[N12] CaF₆Pb₂ (Immm, orthorhombic), lattice parameters set to SrPb₂F₆ values: calculated energy band gap = 4.76 eV
[DD-r²SCANH] Al₂Ga₂SSe₄Te (Pm, monoclinic): calculated energy band gap = 1.65 eV
[MGGAC] GeI₂ (R3̄m, rhombohedral): calculated energy band gap = 2.67 eV [experiment: GeI2 (P-3m1): band gap = 2.59 eV (optical measurement)]
[r2SCAN meta-GGA] spinel Al₂CdO₄ (Fd3̄m, cubic), strained +1.5% in shear between [110] and [001]: calculated energy band gap = 3.35 eV
[r²SCANh] As₃B₂Ga (Imm2, orthorhombic): calculated energy band gap = 1.20 eV
[vdW-DF2] CN₄Ta₃Ti₂ (P6̄m2, hexagonal): calculated energy band gap = 0.00 eV
[HSE06 hybrid DFT] Al₉SrY₂ (R3̄m, rhombohedral): calculated energy band gap = 0.00 eV
[HSE06 hybrid DFT] AgMg₂Sc₃ (P4/mmm, tetragonal): calculated energy band gap = 0.00 eV
[r2SCAN meta-GGA] NNiSiSr (P4/nmm, tetragonal), lattice parameters set to SrNiGeN values: calculated energy band gap = 0.00 eV
[HSEsol] GaPSeSi (P3m1, trigonal), lattice parameters set to GaPSiS values: calculated energy band gap = 1.03 eV
[DD-r²SCANH] anatase O₂Ti (I4₁/amd, tetragonal): calculated energy band gap = 3.94 eV [experiment: band gap = 3.2 eV (anatase, bulk)]
[rev-vdW-DF2] CuGaO2 (I-42d): calculated energy band gap = 0.00 eV [experiment: CuGaO2 (phase not stated): optical gap = 3.6 eV (direct absorption edge, at F and L points)]